In the lab, BN (F-43m) shows a volume of 5.91 Å³/atom (diffraction). According to PBE+D3(BJ), wurtzite boron nitride has a volume per atom of 6 Å^3/atom.